First-principles data

r²SCAN+rVV10 run on cubic double perovskite Sr2ZnWO6, 8 GPa finished: average volume per atom = 12 Å³ per atom [experiment: Sr2ZnWO6 (Fm-3m) at ambient pressure: volume = 12.59 Å³/atom (diffraction)]
MACE-MPA-0 (machine-learned potential) run on NiAg11Sn3Sb [Pm, monoclinic] finished: average volume per atom = 19 Å³ per atom
MACE-MPA-0+D3(BJ) (machine-learned potential) run on α-berlinite (AlPO4), 15 GPa finished: average volume per atom = 10 Å³ per atom [experiment: AlPO4 (P3121) at ambient pressure: volume = 12.89 Å³/atom (diffraction)]
AM05 run on zinc-blende NbN finished: average volume per atom = 13 Å³ per atom [experiment: NbN (Fm-3m): volume = 10.47 Å³/atom (diffraction)]
PET-OMat-S (machine-learned potential) run on Ni4AgCuIn2 [Pm, monoclinic] finished: average volume per atom = 14 Å³ per atom
optB86b-vdW+U run on AgGaO2 [P4/mmm] finished: average volume per atom = 13 Å³ per atom [experiment: AgGaO2 (Pna21): volume = 13.59 Å³/atom (293 K, diffraction)]
SevenNet-l3i5 (machine-learned potential) run on TiTaNbC3 [P-3m1, trigonal], P-3m1-type order, 0% pairs of dissimilar atoms finished: average volume per atom = 11 Å³ per atom
DFT-LDA run on Cd6S3Se2Te [P31m], +3% uniaxial strain along [1-100] finished: average volume per atom = 27 Å³ per atom
DFT (PBE) run on NaYC2O6 [C2, monoclinic], uniaxial strain ε = -1.6% along [100] finished: average volume per atom = 12 Å³ per atom
DFT (PBEsol) run on Ba2HfTiO6 [P4/mmm] (remark: doubtful: the cells may differ in a second way, such as a distortion that only some of them made, so their differences needn't come from the stated change) finished: average volume per atom = 13 Å³ per atom
SevenNet-l3i5 (machine-learned potential) run on In2AlAs3 [P3m1, trigonal] finished: average volume per atom = 28 Å³ per atom
DFT (PBEsol) run on Fe3Co4Ni5 [Pmm2] finished: average volume per atom = 11 Å³ per atom